{"compound": "CaMg2N2", "space_group": "P-3m1", "method": "HSE06 hybrid DFT", "clamped-ion dielectric permittivity ε(∞)": 4.93, "refractive index": 2.22, "Δn": 0.090, "reflectivity below the band gap": 0.144, "clamped-ion polarisability [Å³ per formula unit]": 8.85}
{"compound": "Cs1 Mo2 O8 Y1", "space_group": "P2/c, monoclinic", "method": "r2SCAN meta-GGA", "clamped-ion dielectric permittivity ε(∞)": 3.43, "ionic dielectric constant": 6.92, "refractive index": 1.85, "Δn": 0.062, "reflectivity below the band gap": 0.089, "clamped-ion polarisability [Å³ per formula unit]": 20.8}
{"compound": "Ba4 Se3 Si2 Te5", "space_group": "P1, triclinic", "method": "r2SCAN and r2SCAN+rVV10", "clamped-ion dielectric permittivity ε(∞)": 5.97, "ionic dielectric constant": 6.27, "refractive index": 2.44, "Δn": 0.080, "reflectivity below the band gap": 0.176, "clamped-ion polarisability [Å³ per formula unit]": 71.4}
{"compound": "huntite-type NdGa3(BO3)4", "method": "r2SCAN meta-GGA", "clamped-ion dielectric permittivity ε(∞)": 3.37, "refractive index": 1.83, "Δn": 0.084, "reflectivity below the band gap": 0.087, "clamped-ion polarisability [Å³ per formula unit]": 20.6, "highest polar longitudinal optical phonon frequency [cm⁻¹]": 1446}
{"compound": "Cs2 Mn3 S4", "space_group": "Ibam, orthorhombic", "method": "HSE06 hybrid DFT", "clamped-ion dielectric permittivity ε(∞)": 4.30, "refractive index": 2.07, "Δn": 0.133, "reflectivity below the band gap": 0.122, "clamped-ion polarisability [Å³ per formula unit]": 29.0}
{"compound": "rhombohedral KIO3", "space_group": "R3m", "method": "HSE06 hybrid DFT", "clamped-ion dielectric permittivity ε(∞)": 3.24, "refractive index": 1.80, "Δn": 0.134, "reflectivity below the band gap": 0.082, "clamped-ion polarisability [Å³ per formula unit]": 9.12, "measured": "KIO3 (monoclinic): refractive index 1.832 (single crystal, at 589 nm, greatest principal value)"}
{"compound": "N2 S1 Th2", "space_group": "P-3m1, trigonal", "method": "HSE06 hybrid DFT", "clamped-ion dielectric permittivity ε(∞)": 6.67, "refractive index": 2.58, "Δn": 0.002, "reflectivity below the band gap": 0.195, "clamped-ion polarisability [Å³ per formula unit]": 15.2}
{"compound": "10H-SiC", "space_group": "P3m1, trigonal", "method": "HSE06 hybrid DFT", "clamped-ion dielectric permittivity ε(∞)": 6.43, "refractive index": 2.54, "Δn": 0.046, "reflectivity below the band gap": 0.189, "clamped-ion polarisability [Å³ per formula unit]": 3.18, "measured": "SiC (3C, F-43m): electronic permittivity 6.52; SiC (6-layer polytype, P63mc): size of the birefringence 0.043 (at 589 nm, Thibault's sodium-light value); SiC (α, P63mc): refractive index 2.63"}